Computed values

## N$_3$Sn in R$\bar{3}$m, no. 166
PET-OMAD-S (machine-learned potential) results
heat of formation: 0.70 eV atom⁻¹

## ordered K$_{1.75}$Na$_{0.25}$S in P$\bar{4}$3m, no. 215
r2SCAN+D4 results
remark: doubtful: it includes the strain energy of another functional's geometry
heat of formation: -1.26 eV atom⁻¹

## B$_6$NbTi$_2$ in R$\bar{3}$m, no. 166
DFT-PBE results
heat of formation: -0.95 eV atom⁻¹

## LiI in P63mc
SCAN results
heat of formation: -1.50 eV atom⁻¹
experiment: LiI (cubic, Fm-3m): formation enthalpy -270.3 kJ/mol (298 K)

## ordered Mg$_{0.5}$Hg$_{0.5}$O in P$\bar{4}$m2, no. 115
SCAN results
remark: doubtful: it includes the strain energy of another functional's geometry
heat of formation: -1.56 eV atom⁻¹

## BiIn$_4$P$_3$ in P$\bar{4}$3m, no. 215
DFT (LDA) results
heat of formation: -0.08 eV atom⁻¹

## WCo2Al in P4/mmm
DFT (LDA) results
heat of formation: -0.35 eV atom⁻¹

## NbRh in P4/mmm, no. 123
DFT-PBEsol results
heat of formation: -0.43 eV atom⁻¹

## C$_2$SiW in P6$_3$mc, no. 186
DFT-PBE results
remark: doubtful: it includes the strain energy of another functional's geometry
heat of formation: 0.29 eV atom⁻¹

## Ga$_2$Li$_3$ in R$\bar{3}$m, no. 166
DFT-r2SCAN results
heat of formation: -0.36 eV atom⁻¹

## SeZn
r2SCAN+D3(BJ) results
heat of formation: -0.84 eV atom⁻¹
experiment: formation enthalpy -163.2 kJ/mol (298 K)

## Ge3Si in P-4m2
DFT-PBEsol results
heat of formation: 0.01 eV atom⁻¹

## Pt3Ga in I4/mcm
LAK results
remark: doubtful: it includes the strain energy of another functional's geometry
heat of formation: -0.45 eV atom⁻¹
experiment: Pt3Ga (Pm-3m): formation enthalpy -165 kJ/mol (powder, direct synthesis calorimetry at 1373 K)

## Cu$_2$NbTi in P$\bar{6}$m2, no. 187
SevenNet-0 (machine-learned potential) results
heat of formation: 0.15 eV atom⁻¹

## ordered W$_{0.5}$Mo$_{2.5}$Pt in P$\bar{4}$m2, no. 115
DFT-PBE results
remark: doubtful: it includes the strain energy of another functional's geometry
heat of formation: -0.09 eV atom⁻¹

## ordered Hg$_{0.5}$Zn$_{0.5}$Se in P3m1, no. 156
PET-OMAD-S (machine-learned potential) results
heat of formation: -0.41 eV atom⁻¹

## β-Si$_2$Sr in I4$_1$/amd, no. 141
DFT-r2SCAN results
remark: doubtful: it includes the strain energy of another functional's geometry
heat of formation: -0.41 eV atom⁻¹
experiment: formation enthalpy -120.9 kJ/mol, or -0.4177 eV/atom (298 K, Knudsen effusion mass spectrometry and weight loss)

## Zn3CdO4 in Pm-3m
DFT-PBE results
heat of formation: -1.11 eV atom⁻¹

## ordered Hf$_{0.25}$Zr$_{0.75}$N in P$\bar{6}$m2, no. 187
DFT (LDA) results
heat of formation: -2.15 eV atom⁻¹

## CHfMo in P3m1, no. 156
DFT-r2SCAN results
heat of formation: -0.51 eV atom⁻¹

## ordered Ta$_{0.5}$Nb$_{0.5}$Mo in P2/m, no. 10
optB86b-vdW results
heat of formation: -0.10 eV atom⁻¹

## AgAl$_3$PtRh in P4mm, no. 99
DFT-PBE results
heat of formation: -0.68 eV atom⁻¹

## CaMo2As2 in I4/mmm
DFT-PBEsol results
heat of formation: -0.41 eV atom⁻¹

## K4BrF3 in Pm-3m
DFT-PBEsol results
heat of formation: -2.34 eV atom⁻¹

## EuGe2-type Ge$_2$Sr
r2SCAN+D3(BJ) results
heat of formation: -0.59 eV atom⁻¹

## Cu$_3$Ga$_2$ in R$\bar{3}$m, no. 166
MACE-MPA-0 (machine-learned potential) results
heat of formation: -0.01 eV atom⁻¹

## Sr3CaS4 in Pm-3m
DFT-PBE results
heat of formation: -2.14 eV atom⁻¹

## Pt2GeSi in P4mm
DFT-r2SCAN results
heat of formation: -0.47 eV atom⁻¹

## In$_3$Pd$_2$ in P$\bar{3}$m1, no. 164
DFT-PBE results
heat of formation: -0.46 eV atom⁻¹
experiment: formation enthalpy -276.2 kJ/mol, or -0.5726 eV/atom (powder, 320 K, liquid-tin solution calorimetry)

## kotulskite (PdTe)
DFT-PBEsol results
heat of formation: -0.38 eV atom⁻¹
experiment: formation enthalpy -9 kcal/mol (298 K)

## rock-salt SrS in Fm-3m
DFT-PBEsol results
heat of formation: -2.20 eV atom⁻¹
experiment: formation enthalpy -473 kJ/mol (298 K)

## AlRhRuTa in P4mm, no. 99
DFT-PBEsol results
heat of formation: -0.66 eV atom⁻¹